DFT results

PBEsol run on rock-salt AgCl (space group Fm-3m) finished: computed band gap = 0.7 eV; vs measured: band gap 3.2 eV (rock-salt, 300 K, indirect)
LDA run on orthorhombic CdSn3O4 (space group Pmm2, no. 25), P = 4.5 GPa finished: computed band gap = 0.0 eV
PBEsol run on monoclinic Ge3Si3N8 (space group Pm, no. 6) finished: computed band gap = 3.2 eV
r²SCAN run on orthorhombic Pt2In3Al (space group Cmmm, no. 65) finished: computed band gap = 0.0 eV
HSE06@PBE run on Si2GeN4 (space group P21/m) finished: computed band gap = 5.4 eV
PBE run on trigonal TiMoC (space group P3m1, no. 156), ε_[0001] = +0.5%, uniaxial finished: computed band gap = 0.0 eV
r2SCAN+D3(BJ) run on CdIn4As4S (space group R3m), +1% biaxial strain in the (10-10) plane (remark: doubtful: the gap is so narrow that the bands may be crossed or inverted) finished: computed band gap = 0.0 eV
PBE run on monoclinic Ag3Cu2NiSn2 (space group Pm, no. 6) finished: computed band gap = 0.0 eV
WC run on orthorhombic GeSi3O8 (space group Cmmm, no. 65), ε_biax = +1% in the (001) plane finished: computed band gap = 3.7 eV
PBEsol run on rhombohedral AlInO3 (space group R3c, no. 161), ε_biax = +0.8% in the (0001) plane finished: computed band gap = 2.3 eV
HSE06@PBE run on monoclinic Ge2HfN4 (space group Pm, no. 6), ε_biax = +4.5% in the (010) plane finished: computed band gap = 2.2 eV
PBE0+D4 run on Na2CaNI (space group P4/mmm), -1.5% uniaxial strain along [100] finished: computed band gap = 1.7 eV
WC run on monoclinic TiSiO4 (space group C2, no. 5), ε_biax = +2% in the (010) plane, all other strains zero finished: computed band gap = 3.4 eV
PBE+D3(BJ) run on monoclinic TaW3S7Te (space group Cm, no. 8) finished: computed band gap = 0.0 eV
LDA run on monoclinic ZrTiSn2S8 (space group P2/m, no. 10) finished: computed band gap = 0.0 eV
r²SCAN run on β-TaNO finished: computed band gap = 2.3 eV; vs measured: band gap 2.5 eV
PBE+D3(BJ) run on hexagonal WSSe (space group P-6m2, no. 187), ε_biax = -3% in the (0001) plane finished: computed band gap = 0.8 eV; vs measured: WSSe (P3m1): optical gap 1.9 eV (film, 1 layer, 0 K, photoluminescence)
HSE06@PBE run on monoclinic MgZn2O3 (space group Cm, no. 8), ε_[010] = -2%, uniaxial finished: computed band gap = 3.1 eV; vs measured: MgZn2O3 (alloy, P63mc): band gap 3.99 eV (film, optical transmission)
PW91 run on AgCuS (space group Pnma), +1.5% uniaxial strain along [010] finished: computed band gap = 0.7 eV; vs measured: unstrained AgCuS (room-temperature orthorhombic (beta), Cmc21): band gap 1.25 eV (powder, 300 K, diffuse reflectance)
PBEsol run on monoclinic Ta2O5 (space group Cm, no. 8), under +1.5% shear between [001] and [010] finished: computed band gap = 3.2 eV; vs measured: unstrained Ta2O5 (phase not stated): band gap 3.9 eV
r2SCAN+D3(BJ)-ATM run on monoclinic SiGe5N8 (space group Pm, no. 6), uniaxially strained by +1.5% along [001], zero transverse strain finished: computed band gap = 2.9 eV
LAK run on tetragonal PdCu2AuSn2 (space group I4mm, no. 107) finished: computed band gap = 0.0 eV
r²SCAN run on rhombohedral ZnMnSSe (space group R3m, no. 160) finished: computed band gap = 0.2 eV
HSEsol run on tetragonal Ba3HfTi2O9 (space group P4mm, no. 99) finished: computed band gap = 3.0 eV